| Formula | Symmetry | System | Method | Remark | Result | experiment |
|---|---|---|---|---|---|---|
| corundum-type Mg4Ta2O9 | P-3c1 | at 3 GPa | DFT (r2SCAN) | - | electron effective mass m* 1.26 m_e | - |
| Pb2SnSTeSe | Cmcm | - | DFT-PBEsol | - | formation energy from the elements -0.39 eV atom⁻¹ | - |
| Ta3Nb4Ir6 | #166 | - | PET-OMat-S (machine-learned potential) | without LO-TO splitting | highest Γ-point phonon frequency 257 cm⁻¹ | - |
| InAl2B2Sb4As | #44 | - | DFT (r2SCAN) | - | harmonic mean of the directional hole effective masses 0.164 m_e | - |
| SrO | #221 | - | r2SCANh | - | theoretical band gap 4.08 eV | SrO (Fm-3m): band gap = 5.8 eV |
| CH6F6N3P | #166 | - | HSE06+D3 | - | unit cell dimension a 8.243 Å; cell length c 16.08 Å; ρ_calc 2.160 g/cm3; ⟨dNN⟩ 1.274 Å | a = 8.294, c = 17.031 Å (diffraction) |
| Rh3NiCu2 | P4mm | - | r2SCAN-L | - | DOS within ~0.2 eV of EF 1.270 states/eV per atom | - |
| TiMo | #59 | - | DFT (LDA) | - | DOS within ~0.2 eV of EF 0.991 states/eV per atom | - |